Calculated properties

| formula | symmetry | system | method | remark | result | measured |
|---|---|---|---|---|---|---|
| Os5As4S6 | P2_1/c | - | r2SCAN | - | magnetic moment 0.00 μB/atom | - |
| Ti4WGe5Sb5 | Fmmm | (100) surface | r2SCAN | - | surface energy 0.74 J/m2 | - |
| cobalt indium telluride (CoInTe2) | C2 | - | r2SCAN+rVV10 | - | density 5.93 g/cm³; energy above competing phases 128 meV/atom; cohesive energy 3.31 eV/atom | - |
| niobium tungsten silicide (Nb4WSi3) | I4/mcm | - | r2SCAN | - | formation energy -0.64 eV/atom | - |
| nickel manganese oxide (Ni5MnO6) | C2/m | - | r2SCAN+U | - | shear modulus 100 GPa; Young's modulus 256 GPa | - |
| tantalum germanide (TaGe2) | Fddd | (311) surface | the study of adsorption in HSE06+D4 (starting from r2SCAN's structures) | - | adsorption energy of H by HSE06+D4 -0.26 eV; adsorption energy of Cl by HSE06+D4 -1.80 eV; adsorption energy of H less that of Cl by HSE06+D4 1.54 eV | - |
| Na23In(CN2)12 | Cm | - | HSE06 | - | computed band gap with spin-orbit coupling 3.72 eV | - |
| YNi4In | F-43m | (100) surface | r2SCAN | - | adsorption energy of whole NH3 in r2SCAN -1.04 eV | - |
| PdSbP | P2_13 | - | r2SCAN | - | computed band gap 0.00 eV | - |
| LaSiO3F | P-62c | - | r2SCAN | - | magnetic moment 0.00 μB/atom | - |
| tetragonal BaO2 | I4/mmm | - | HSE06 | - | formation energy -1.91 eV/atom | formation enthalpy = -629.7 kJ/mol, or -2.175 eV/atom (298 K) |
| MgZnWO5 | C2/c | - | HSE06 | - | computed band gap 4.68 eV | - |
| magnesium scandium zirconium nitride (MgSc4ZrN6) | C2/m | - | HSE06 | - | computed band gap 1.22 eV | - |
| Cu3Sn4I | R-3m | - | r2SCAN+rVV10 | - | density 7.35 g/cm³; cohesive energy 3.44 eV/atom; states at Fermi level 0.367 per eV per atom | - |
| nickel ruthenium aluminum telluride (Ni2RuAl2Te) | P4/nmm | - | r2SCAN | - | bulk modulus 51 GPa | - |
| CsBaSrLaMg4Be4Al8N16 | I-4 | - | r2SCAN | - | density 4.22 g/cm³; cohesive energy 4.99 eV/atom | - |
| 6H-AlN | P63mc | - | the study of doping limits (r2SCAN, against HSE06's band edges) | - | p-type doping limit above the valence-band top 0.44 eV; n-type doping limit below the conduction-band bottom -0.94 eV | - |
| cesium scandium oxide (CsSc3O5) | P-6m2 | - | r2SCAN | - | shear modulus 54 GPa; Young's modulus 143 GPa | - |
| PtZn3 | I4/mmm | (101) surface | r2SCAN | - | surface energy 1.37 J/m2 | - |
| hessite (Ag2Te) | - | - | HSE06 | without spin-orbit coupling | computed band gap 0.16 eV | band gap = 0.01 eV (absorption derived from THz-to-UV reflectivity) |
| kagome-staircase Ni3V2O8 | - | - | HSE06 (on a learned potential's structures, which DFT didn't relax again where its forces were small, with any size correction from that potential's own relaxations, and in HSE06's lattice) | - | migration barrier for interstitial Cu along the easiest path, by HSE06 0.74 eV | - |
| RbLa2PS2 | P-3m1 | - | r2SCAN+rVV10 | - | volume 29.5 Å³/atom | - |
| KY2SbTe2 | P-3m1 | - | r2SCAN+rVV10 | - | volume 33.1 Å³/atom | - |
| LiCa3AlAs2Se2 | P2_1/c | - | r2SCAN+rVV10 | - | formation energy -1.63 eV/atom | - |
| Er-Zr-Ni compound Er2ZrNi2 | P-1 | - | r2SCAN | - | density 8.94 g/cm³; states at Fermi level 0.858 per eV per atom | - |
| yttrium copper aluminum oxide (Y23CuAl8O48) | Pm | - | HSE06 | - | computed band gap 2.54 eV | - |
| lanthanum iodide (LaI) | P6_3/mmc | - | r2SCAN+rVV10 | - | density 6.73 g/cm³; cohesive energy 4.13 eV/atom | - |
| Cu-Au compound CuAu7 | I4/mmm | (001) surface | r2SCAN | - | surface energy 0.97 J/m2 | - |
| cesium terbium molybdenum oxide (CsTbMo2O8) | Pccm | (010) surface | band alignment in G0W0 (on r2SCAN's bands) | 4f levels left out | ionisation energy by G0W0 at the most stable face 6.34 eV; electron affinity by G0W0 at the most stable face 0.45 eV | - |
| Tl8TiO6 | R-3 | (4-2-23) surface | r2SCAN+rVV10 | - | surface energy 0.35 J/m2 | - |
| strontium zirconium oxide (Sr6ZrO8) | Fm-3m | - | r2SCAN | - | density 4.74 g/cm³; energy above competing phases 19 meV/atom; cohesive energy 5.77 eV/atom | - |
| silver bismuth copper oxide (Ag2BiCu4O8) | P2/m | - | r2SCAN | - | bulk modulus 92 GPa | - |